Computed values

formula, space group, lab value, theory, remark, result
V5Sb, No. 65, -, DFT-r2SCAN, -, Sb-site Vzz -4.17 ×10²¹ V/m²; ηQ(Sb) 0.53; Sb quadrupolar coupling magnitude 54.8 MHz; highest zero-field quadrupole resonance frequency of the Sb nuclei 15.6 MHz
Ba3Fe2GaO9, No. 164, -, r²SCAN+U, -, elastic modulus c11 264 GPa; elastic modulus c12 86.3 GPa; elastic modulus c13 76.2 GPa; elastic modulus c33 279 GPa; elastic modulus c44 78.1 GPa; elastic modulus c14 17.7 GPa
AgPdSnSe4, No. 74, -, DFT-r2SCAN, -, "unscreened Drude plasma energy 2.58 eV; minimum principal-axis bare plasma energy ħω_p,min 2.29 eV; lowest plasmon excitation energy 16.77 eV; absorptance averaged over the solar spectrum in the opaque limit 61 %; VLT (10 nm film) 45 %; hyperbolic bandwidth 0.00 eV"
Sc4Ir2PdZn, No. 166, -, DFT-r2SCAN, -, enthalpy of formation -0.91 eV per atom
CuAuAl2, No. 25, -, DFT-r2SCAN, "metallic, and in good metals electrons carry most of the heat", bulk modulus divided by modulus of rigidity 2.99; longitudinal sound velocity 4.49 km s⁻¹; transverse speed of sound 2.16 km s⁻¹; average sound velocity 2.43 km s⁻¹; Debye temperature 294 K; lower limit of lattice thermal conductivity 0.81 W/m·K
LiBiI4, No. 10, -, r²SCAN+rVV10, -, average electron effective mass 0.39 m0
GeS, P212121, -, r²SCAN shifted to the HSE06 gap, -, theoretical onset–gap separation (E_onset − E_gap) 0.16 eV; photon energy at which the direct absorption coefficient reaches 10 μm⁻¹ 2.64 eV; α_dir(589 nm) 1.8 per μm; theoretical maximum power conversion efficiency of a 0.5 μm thick solar cell from direct absorption 22.0 %
AgNb3O8, No. 14, -, DFT-r2SCAN, -, average electron effective mass 4.70 m0
La2CoPt3Si4, No. 115, -, DFT-r2SCAN, "metallic, and in good metals electrons carry most of the heat", bulk modulus divided by modulus of rigidity 2.09; longitudinal sound velocity 4.94 km s⁻¹; transverse speed of sound 2.67 km s⁻¹; average sound velocity 2.98 km s⁻¹; Debye temperature 339 K; lower limit of lattice thermal conductivity 0.84 W/m·K
NiAl2O4, Cm, -, r²SCAN+U, -, volume 9.3 Å3/atom
BaPt3Ge3, No. 223, -, DFT-r2SCAN, -, CIE L* 81; CIELAB a* 1; CIELAB b* 2; metric chroma C*ab 3
C20H11N3, P-1, -, DFT-HSE06, -, theoretical Eg 1.96 eV
CaSc2AlO, No. 123, -, DFT-r2SCAN, -, O-site Vzz -1.77 ×10²¹ V/m²; ηQ(O) 0.00; O quadrupolar coupling magnitude 1.09 MHz; highest zero-field quadrupole resonance frequency of the O nuclei 0.328 MHz
Rb2PbHgCl6, No. 148, -, DFT-HSE06, -, theoretical Eg^dir 3.36 eV; theoretical E_gap with SO coupling 2.43 eV; theoretical lowest direct bandgap including spin-orbit interaction 3.22 eV
Li4Sc3PuS8, No. 166, -, DFT-r2SCAN, -, energy separation between the spin-up and spin-down valence band maxima 1.43 eV; fully spin-polarised energy range at the bottom of the conduction band 0.12 eV
SrZn2P2, P-3m1, -, DFT-r2SCAN, -, volume 20.5 Å3/atom
LaPtIn, No. 189, "band gap 0 eV (a metal, no gap)", DFT-r2SCAN, -, theoretical Eg 0.00 eV
CaPd2AsP, No. 107, -, DFT-r2SCAN, -, bulk modulus B0 108 GPa
C12H12Cl2CuN2O10, P-1, -, r²SCAN+rVV10, -, Cu local moment 0.69 μB
AgBO2, Cc, -, DFT-r2SCAN, -, Ag-site Vzz -17.4 ×10²¹ V/m²; ηQ(Ag) 0.28; B-site Vzz 2.60 ×10²¹ V/m²; ηQ(B) 0.27; B quadrupolar coupling magnitude 2.55 MHz; highest zero-field quadrupole resonance frequency of the B nuclei 1.29 MHz
RbGaPaBr6, P-31c, -, r²SCAN+rVV10, -, avg. Bader vol. (Rb) 29.5 Å³; avg. Bader vol. (Ga) 23.9 Å³; avg. Bader vol. (Pa) 20.9 Å³; avg. Bader vol. (Br) 43.5 Å³
TiTa2S6, No. 12, -, r²SCAN+rVV10, -, Ti-3d N(EF) per eV per Ti atom 0.93; Ta-5d N(EF) per eV per Ta atom 0.85; S-3p N(EF) per eV per S atom 0.15
Sm2As4O9, No. 2, -, DFT-r2SCAN, 4f levels left out, hydrostatic pressure coefficient of the energy gap -11.5 meV/GPa; theoretical volume deformation potential of the band gap aV 0.35 eV; theoretical hydrostatic deformation potential of the lowest direct gap (dE/d ln V) 2.20 eV; bulk modulus (K) 30.7 GPa
Sc4SnS2, No. 63, -, DFT-r2SCAN, -, number of electrons in occupied 3p states per S atom 4.7; occupied S 3p band center relative to the Fermi level -5.51 eV
La2Rh4IrB4, No. 69, -, DFT-r2SCAN, -, elastic modulus c11 367 GPa; elastic modulus c12 123 GPa; elastic modulus c13 107 GPa; elastic modulus c22 299 GPa; elastic modulus c23 147 GPa; elastic modulus c33 342 GPa
InSn3, No. 11, -, DFT-r2SCAN, -, interband part of Im ε(ω) at a photon energy of 3 eV 9.2; interband part of Im ε(ω) at a photon energy of 5 eV 2.3
ZrMnGa5, P4/mmm, -, DFT-r2SCAN, -, Zr-4d N(EF) per eV per Zr atom 0.48; Mn-3d N(EF) per eV per Mn atom 0.57; Ga-4s N(EF) per eV per Ga atom 0.028; Ga-4p N(EF) per eV per Ga atom 0.13
NaSb(SO4)2, No. 12, NaSb(SO4)2 (phase not stated): density 3.2298 g/cm³ (277 K), DFT-r2SCAN, -, E_hull 33 meV per atom; cohesive energy per atom 4.22 eV per atom; theoretical density 3.34 g cm⁻³; SOC-corrected formation energy -1.527 eV per atom
LaPd2Zn10, No. 69, -, DFT-r2SCAN, -, number of electrons in occupied 3d states per Zn atom 10; occupied Zn 3d band center relative to the Fermi level -7.49 eV
Sr(BH4)2, No. 60, -, DFT-HSE06, -, theoretical Eg 7.11 eV
Nb4Pt5Ge5, No. 82, -, DFT-r2SCAN, -, volume 19.3 Å3/atom
Rb2PmPuTe4, P2/m, -, r²SCAN+rVV10, -, average electron effective mass 11.00 m0